formula & symmetry & system & lab value & functional & remark & result \\
\hline
Pb2GeSiO8 & Cmm2, no. 35 & - & - & DFT (PBEsol) & - & energy of formation -1.50 eV/atom \\
Ruddlesden-Popper Ba2SnO4 & I4/mmm & +3% biaxial strain in the (001) plane & unstrained Ba2SnO4 (I4/mmm): volume = 16.17 Å³/atom (diffraction) & rigid-ion Morse (force field) & - & volume 17.1 Å³/atom \\
LiSbCr4O8 & Imm2, no. 44 & - & - & DFT (r2SCAN) & - & mean electron mass 0.82 m_e \\
Pb4SSeTe2 & P2/m, no. 10 & +3.6% shear deformation between [100] and [010] & - & DFT (PBE) & - & mean distance to the nearest neighbour 3.088 Å; shortest distance from Te to its first shell of neighbours 3.214 Å; longest distance from Te to its first shell of neighbours 3.296 Å \\
WSSe & P3m1, no. 156 & +1.5% uniaxial deformation along [11-20] & WSSe (alloy, P63/mmc): optical gap = 1.77 eV (1 layer, micro-photoluminescence peak) & HSE06@PBE & - & theoretical smallest direct gap 1.367 eV \\
HfNb2TiO8 & Pmm2, no. 25 & - & - & optB88-vdW & - & net moment 0.04 μB/atom \\
hcp Pt & - & - & Pt (native platinum, Fm-3m): density = 21.45 g/cm³ & DFT (PBEsol) & - & lattice constant a 2.726 Å; lattice constant c 4.691 Å; density 21.46 g/cm³; mean distance to the nearest neighbour 2.726 Å \\
ZrTa4W3C8 & R3m, no. 160 & under biaxial strain of -0.8% in the (0001) plane & - & DFT (PBEsol) & - & density of states within about 0.4 eV of the Fermi level 0.375 states/eV per atom; mean in-plane stress, positive in tension -4.352 GPa \\
half-Heusler LiInGe & - & - & - & DFT (PBEsol) & - & theoretical band gap 0.00 eV \\
ZnSnCd2O4 & I4mm & - & - & rev-vdW-DF2 & - & volume 15.5 Å³/atom \\
Hf2MoN3 & P-3m1 & - & - & DFT (PBE) & - & density of states within about 0.2 eV of the Fermi level 0.444 states/eV per atom \\
K2ZrWO6 & P4/mmm, no. 123 & external pressure of 9 GPa & - & DFT (r2SCAN) & - & lattice constant a 3.977 Å; lattice constant c 8.029 Å; density 5.875 g/cm³; mean distance to the nearest neighbour 2.103 Å; shortest distance from K to its first shell of neighbours 2.774 Å; longest distance from K to its first shell of neighbours 2.877 Å \\
PdNiGe2 & Pmc21, no. 26 & under biaxial strain of -3% in the (001) plane & - & DFT (PBEsol) & - & volume 14.2 Å³/atom \\
Sn5MgO6 & P4mm, no. 99 & external pressure of 8 GPa & - & r²SCAN+D3(BJ) & - & theoretical band gap 0.00 eV \\
Ge & P43212, no. 96 & +1.2% uniaxial deformation along [110] & unstrained Ge (diamond, Fd-3m): highest zone-centre phonon = 300.6 cm⁻¹ (Raman) & DFT (PBE) & without LO-TO splitting & top optical phonon 268 cm-1 \\
NaGaS2 & I4/mcm, no. 140 & - & - & PET-OMat-S (machine-learned potential) & - & lowest optical phonon at the zone centre (negative if imaginary) 59.84 cm⁻¹ \\
Pt4PdNi3Si8 & Pm, no. 6 & - & - & MACE-MPA-0 (machine-learned potential) & - & bulk modulus 163 GPa \\
InGaAs2 & R-3m & - & - & DFT (PBE) & - & volume 21.7 Å³/atom \\
B2NP & P-3m1, no. 164 & - & - & DFT-LDA & - & density of states within about 0.2 eV of the Fermi level 0.278 states/eV per atom; mean Fermi velocity 9.936 10⁵ m/s \\
Ba2Bi2O5 & P21/c & +2.4% biaxial strain in the (001) plane & - & HSE06@PBE & - & theoretical smallest direct gap 2.984 eV \\
Bi2Te2Se & R-3m, no. 166 & under biaxial strain of -3% in the (0001) plane, other dimensions fixed & - & PBE+D3(BJ) & - & energy relative to the unstrained cell 19.14 meV/atom; mean in-plane stress, positive in tension -3.429 GPa \\
CuCoPtNi & Pmmm & +0.75% biaxial strain in the (100) plane & - & DFT (PBEsol) & - & density of states at the Fermi level 1.353 states/eV per atom; mean Fermi velocity 2.540 10⁵ m/s; spin polarisation near the Fermi level -64.21 %; largest spin moment on one atom 1.770 μB \\
HfZrGe2O8 & I-4 & -3% uniaxial strain along [001] & - & MACE-MPA-0 (machine-learned potential) & - & energy relative to the unstrained cell 7.539 meV/atom; uniaxial stress, positive in tension -7.714 GPa \\
SrSb2O6 & P-31m, no. 162 & cell parameters taken from SrBi2O6 & - & DFT (PBEsol) & - & mean distance to the nearest neighbour 2.117 Å; mean distance from the Sb site to its 6 nearest neighbours 2.050 Å \\